Calculated properties

PBEsol run on orthorhombic KLi₂P (potassium lithium phosphide) (No. 59) finished: formation energy from the elements = -0.55 eV/atom
SevenNet-l3i5 (machine-learned potential) run on trigonal Mg₂GeO₄ (magnesium orthogermanate) (No. 164) finished: average volume per atom = 11.4 Å3/atom; vs experiment: Mg2GeO4 (Fd-3m): volume = 10.01 Å³/atom (diffraction)
r²SCAN run on orthorhombic InAlB₂Sb₄ (No. 25) finished: mass density = 5.464 g/cm3, average nearest-neighbor distance = 2.454 Å, a-axis length = 4.044 Å, b = 8.105 Å, c lattice constant = 6.031 Å, Sb-site bond distance averaged over the first neighbor shell = 2.431 Å
r²SCAN run on rhombohedral intermetallic Zr₂Cr₃Ir (No. 166) finished: formation energy from the elements = -0.17 eV/atom
PBEsol run on rhombohedral InVO₂ (indium vanadium oxide) (No. 166) finished: calculated band gap = 0.00 eV
HSE06 run on AlTe (C2/m) finished: mean density of states in a window of roughly ±0.4 eV centred on E_F = 0.377 states/eV per atom
rVV10 run on Sn3S3Se2Te (P3m1) finished: average volume per atom = 26.2 Å3/atom
r²SCAN run on chalcopyrite CdGeP2 (I-42d) finished: average volume per atom = 22.5 Å3/atom; vs experiment: volume = 22.15 Å³/atom (diffraction)
optB88-vdW run on monoclinic Pt₄Se₃S₅ (No. 6) (remark: doubtful: it includes the strain energy of another functional's geometry) finished: formation energy from the elements = -0.44 eV/atom
BLYP run on tetragonal Co₂NbSi₂ (cobalt niobium silicide) (No. 139), under biaxial strain of +2.4% in the (100) plane finished: mean density of states in a window of roughly ±0.2 eV centred on E_F = 0.522 states/eV per atom
r²SCAN run on hexagonal intermetallic AlCu (No. 191), ε_[1-100] = +2.4%, uniaxial (remark: doubtful) finished: strain energy E_s = 3.296 meV atom⁻¹
r2SCAN+D3(BJ) run on monoclinic InGaTe₃ (indium gallium telluride) (No. 11) finished: average volume per atom = 34.2 Å3/atom
optB88-vdW run on rhombohedral Pb₂CdSnSe₄ (lead cadmium tin selenide) (No. 160) finished: formation energy from the elements = -0.55 eV/atom
r²SCAN run on rhombohedral VNbMoP₃ (vanadium niobium molybdenum phosphide) (No. 146), under biaxial strain of +1.6% in the (0001) plane, other dimensions fixed finished: calculated band gap = 0.00 eV
r²SCAN run on tetragonal AgAlSnS₄ (silver aluminum tin sulfide) (No. 82) finished: lowest zone-center optical phonon frequency (negative if imaginary) = 57.58 cm⁻¹
vdW-DF-cx run on trigonal ZnCd₃S₃Se (No. 156), P = 1 GPa finished: calculated band gap = 0.63 eV